First-principles data

formula, space group, case, theory, remark, result, observed
K2MgCl2I2, I4/mmm, -, r2SCAN, -, volume per atom 32.1 Å3/atom, -
tantalum disulphide (TaS2), #166, -, rVV10, -, volume per atom 20.3 Å3/atom, TaS2 (Fmm2): volume = 35.06 Å³/atom (diffraction)
BaCu2P4, #70, lattice fixed to that of BaAu2P4, HSEsol, -, theoretical lowest direct bandgap 0.825 eV, -
Ba2SrTe3, #164, -, HSE06, -, theoretical lowest direct bandgap 2.873 eV, -
TiAg, #51, -, r2SCAN, -, electronic DOS in a window of about ±0.2 eV centered on the Fermi energy 0.744 states/eV per atom; Fermi velocity averaged over the Fermi surface 3.896 10⁵ m/s; spin polarization near the Fermi level -2.93 %; maximum spin magnetic moment on a single atom 1.147 μB, -
BaSrLuBiO6, #216, -, SevenNet-l3i5+D3(BJ) (machine-learned potential), doubtful: the cell and its end members may not have kept one structure, alloy formation enthalpy from the Fm-3m parent compounds Ba2LuBiO6 and Sr2LuBiO6 2.750 meV per atom, -
La2Rh3Au, #166, lattice fixed to that of La2Rh3Ni, PBEsol+DMFT, -, largest persistent d-electron local moment in the paramagnet 0.055 μB; largest instantaneous d-electron local moment 1.215 μB; quasiparticle mass enhancement 1/Z 1.087, -
ZrMoN, #129, +0.5% uniaxial strain parallel to [110], HSE06, -, theoretical VBM–CBM gap 0.00 eV, -
diantimony triselenide (Sb2Se3), #43, -, TPSS, -, theoretical lowest direct bandgap 0.671 eV, "Sb2Se3 (orthorhombic, Pnma): smallest direct gap = 1.17 eV (298 K)"
In2CO, #166, -, HSE06, -, electronic DOS in a window of about ±0.2 eV centered on the Fermi energy 0.070 states/eV per atom, -
MoCr7, #139, "+2% biaxial strain in (001), no Poisson relaxation", LDA, -, electronic DOS in a window of about ±0.2 eV centered on the Fermi energy 0.805 states/eV per atom, -
LaCuSi, #187, -, sX-LDA, -, electronic DOS in a window of about ±0.2 eV centered on the Fermi energy 0.590 states/eV per atom, -